DFT results

crystal	space group	case	functional	valence band maximum below the vacuum level [eV]	measured
HfNbNO3	P21	(100) surface, 14.9 Å film	DFT (PBEsol)	7.02	-
ordered GeS0.5Se0.5	P2_1/m	two-dimensional (2D) nanosheet, 1 layer	HSE06@PBE	4.81	GeS0.5Se0.5 (alloy, Pnma): ionisation energy = 5.6 eV (XPS)
cesium selenide (Cs2Se)	Pnma	(001) slab, 21.4 Å film	DFT-LDA	3.09	-
Na5Cl3Br2	C2/m	(100) surface, 9.1 Å film	DFT (PBE)	6.41	-
gallium arsenide (GaAs)	-	(10-10) slab, about 10 Å thick	r2SCAN meta-GGA	5.12	-
sodium hydride (NaH)	Fm-3m	(110) slab, 6.8 Å film	DFT (PBEsol)	4.19	-
lead tin telluride (PbSnTe2)	R-3m	(11-20) slab, 4.6 Å film	DFT (PBE)	4.60	-
Sc2O3	P-3m1	(0001) surface, 11.1 Å film	r2SCAN meta-GGA	7.31	-